## rhombohedral Sc₃InN₄ in R3̄m, ε_[0001] = -1.5%, uniaxial
DFT (PBEsol) results
average volume per atom: 11.4 Å^3/atom

## HgCdSnSe2S2 in C2
DFT (PBEsol) results
ΔH_f: -0.36 eV/atom

## orthorhombic CaH₂, +6.75% shear, axes [001] and [100]
DFT (PBE) results
average nearest-neighbor distance: 2.282 Å
shortest Ca–neighbor distance in the first coordination shell: 2.212 Å
longest Ca bond length in the first coordination shell: 2.698 Å

## monoclinic MoNbTi₂O₈ in C2/m, external pressure of 2 GPa
SevenNet-l3i5 (machine-learned potential) results
average volume per atom: 11.5 Å^3/atom

## hexagonal HfCo₆Ge₄Si₂ in P6̄m2, (112̄0) biaxial strain, ε = -1%
MACE-MPA-0 (machine-learned potential) results
energy relative to the unstrained structure: 3.271 meV atom⁻¹
⟨σ_∥⟩ (tension positive): -4.146 GPa

## monoclinic PtPdNi₂ in C2/m
LAK results
N(E) within ~0.2 eV of E_F: 0.429 states/eV per atom
mean magnitude of the group velocity on the Fermi surface: 5.943 10⁵ m/s
near-E_F spin polarization: -32.23 %
largest single-site spin moment (m_max): 1.061 μ_B

## cubic InSrH₃ in Pm3̄m, in the unit cell of LiSrH₃
DFT (PBEsol) results
average nearest-neighbor distance: 2.033 Å
average In-site bond length (6 nearest neighbors): 1.877 Å

## SnGeO4 in Cmmm, +2.4% uniaxial strain along [010]
PET-OMat-S (machine-learned potential) results
energy relative to the unstrained structure: 6.629 meV atom⁻¹
uniaxial normal stress (compression negative): 7.571 GPa

## rhombohedral Al₂Se₂Te in R3̄m
DFT-LDA results
N(E) within ~0.2 eV of E_F: 0.189 states/eV per atom

## orthorhombic TaCrN₂ in Imm2
PET-OMat-S (machine-learned potential) results
average volume per atom: 9.6 Å^3/atom

## ellisite (Tl₃AsS₃), external pressure of 4 GPa
HSE06@PBE results
calculated band gap: 1.03 eV

## monoclinic SiGe in Cm, (010) biaxial strain, ε = +0.8%
Tersoff (force field) results
minimum optical phonon frequency ω_min at the Γ point (imaginary modes negative): 143.2 cm⁻¹

## tetragonal MnFePdNi₉ in P4mm
DFT (PBEsol) results
N(E) within ~0.4 eV of E_F: 1.116 states/eV per atom
near-E_F spin polarization: -37.75 %
largest single-site spin moment (m_max): 3.206 μ_B

## tetragonal Cu₂CdTiTe₄ in I4̄2m, ε = +1% along [110], all other strain components zero
GLLB-SC results
calculated minimum vertical band gap: 1.047 eV

## orthorhombic CuZnAlAs₂ in Pmmm
PBE+D3(BJ) results
average volume per atom: 19.1 Å^3/atom

## Li2BiAsF12 in P-1, -1% uniaxial strain along [001]
DFT (PBE) results
average volume per atom: 13.8 Å^3/atom

## tetragonal LuAgS₂ in I4₁/amd, (100) biaxial strain, ε = -0.8%
DFT (PBEsol) results
hole conductivity effective mass (directional harmonic mean): 0.435 m0
energy relative to the unstrained structure: 1.068 meV atom⁻¹
⟨σ_∥⟩ (tension positive): -1.085 GPa

## GaS, two-dimensional (2D) nanosheet, -1.5% in-plane uniaxial strain perpendicular to the shortest lattice vector
PBE+SOC results
calculated band gap: 2.49 eV

## NbW3Mo2 in Amm2, +2.25% uniaxial strain along [010]
PET-MAD-S 1.6 (machine-learned potential) results
energy relative to the unstrained structure: 6.205 meV atom⁻¹
uniaxial normal stress (compression negative): 5.532 GPa

## rhombohedral YSc₃InN₅ in R3m, +1.5% shear, axes [11̄00] and [0001]
DFT (PBEsol) results
energy relative to the unstrained structure: 0.930 meV atom⁻¹
shear stress: 1.652 GPa

## zincochromite (ZnCr₂O₄), (001) biaxial strain, ε = -2.4%
r2SCAN meta-GGA results
remark: not the ground state
average volume per atom: 10.1 Å^3/atom
experimental value: unstrained ZnCr2O4 (Fd-3m): volume 10.32 Å³/atom (298 K, diffraction)

## SnSi3Ge4 in P-43m, -2% biaxial strain in the (001) plane
DFT (PBEsol) results
remark: without LO-TO splitting
ω_max(Γ): 395 cm⁻¹

## InBr, two-dimensional (2D) nanosheet
HSE06@PBE results
electron affinity (EA): 2.47 eV

## SnGe7 in P3m1
PET-MAD-S 1.6 (machine-learned potential) results
average volume per atom: 24.6 Å^3/atom

## orthorhombic SrCaO₂ in Pnma
LDA (VWN) results
remark: doubtful: it includes the strain energy of another functional's geometry
relative total energy (P6̄m2 phase taken as zero): -17.21 meV atom⁻¹

## cubic Ag in Im3̄m
GFN1-xTB (tight binding) results
relative total energy (R3̄m phase taken as zero): 36.92 meV atom⁻¹

## WTiSSe3 in P3m1, +2% biaxial strain in the (0001) plane
DFT-LDA results
calculated band gap: 0.00 eV

## orthorhombic Te₂V₂O₉ in Fdd2, (001) biaxial strain, ε = +2%
PET-MAD-S 1.6 (machine-learned potential) results
average volume per atom: 13.7 Å^3/atom
experimental value: unstrained Te2V2O9 (Fdd2): volume 13.21 Å³/atom (diffraction)

## tetragonal AlTaO₄ in P4̄m2
PW91 results
ΔH_f: -2.82 eV/atom

## orthorhombic Ca₂TiSnO₆ in Pmm2
DFT (PBE) results
theoretical density: 4.382 g/cm^3
average nearest-neighbor distance: 2.027 Å
a: 3.952 Å
b lattice parameter: 7.864 Å
c-axis lattice parameter: 4.180 Å
average Ca-site bond length (12 nearest neighbors): 2.857 Å

## rhombohedral CuSbS₂ in R3m, external pressure of 2 GPa
r2SCAN meta-GGA results
average volume per atom: 21.1 Å^3/atom
experimental value: CuSbS2 (Pnma) at ambient pressure: volume 20.70 Å³/atom (diffraction)

## tetragonal Co₅Ge₂Si₃ in P4/mmm, external pressure of 8 GPa
rev-vdW-DF2 results
total magnetic moment per atom: 0.24 Bohr magnetons per atom